- zincblende InP (F-43m), (001) biaxial strain, ε = -1%: HSE06@PBE calculated smallest direct gap 1.101 eV [experiment: unstrained InP (F-43m): band gap = 1.41 eV]
- PtY2Zn (P4/mmm), (001) biaxial strain, ε = -0.5%: SevenNet-l3i5 (machine-learned potential) lowest optical phonon at the zone centre (negative if imaginary) 68.49 cm⁻¹
- cubic K2SiF6 (Fm-3m), +3% uniaxial strain along [111]: DFT-PBEsol calculated band gap 7.38 eV [experiment: unstrained K2SiF6 (Fm-3m): optical gap = 9.6 eV (powder, 7.3 K, exciton peak in synchrotron VUV luminescence excitation spectrum)]
- Co2PtSi6 (P-3m1): WC density of states within about 0.2 eV of the Fermi level 0.240 states/eV per atom
- Bi2Pt2SrZr (R3m), (0001) biaxial strain, ε = +0.75%: PET-MAD-S 1.6 (machine-learned potential) energy relative to the unstrained cell 1.241 meV/atom, mean in-plane stress, positive in tension 1.037 GPa
- ordered SnS1.5Se0.5, 2D sheet: HSE06@PBE calculated band gap 1.84 eV
- NiAs-type CoS (P63/mmc): DFT-PBEsol energy of formation -0.42 eV per atom [experiment: formation enthalpy = -19.8 kcal/mol (β, 298 K)]
- ordered Ga0.75In0.25As (P3m1): DFT-r2SCAN calculated smallest direct gap 0.373 eV [experiment: Ga0.75In0.25As (alloy, F-43m): band gap = 1.18 eV (film, strained on GaAs, optical measurement)]
- AsCe2GaSb4 (Cmmm): PET-OMat-S (machine-learned potential) volume 25.0 Å³ per atom
- ordered Sn0.5Ge0.5N (Ima2), under biaxial strain of -2.25% in the (001) plane, other dimensions fixed: GLLB-SC hole mass (harmonic mean over directions) 0.567 m_e
- Al2BGa3N6 (Cm): DFT-PBEsol calculated smallest direct gap 2.948 eV
- ordered InAs0.5Sb0.5 (P-4m2), under biaxial strain of -2.25% in the (100) plane, other dimensions fixed: DFT-PBE energy relative to the unstrained cell 10.98 meV/atom, mean in-plane stress, positive in tension -2.493 GPa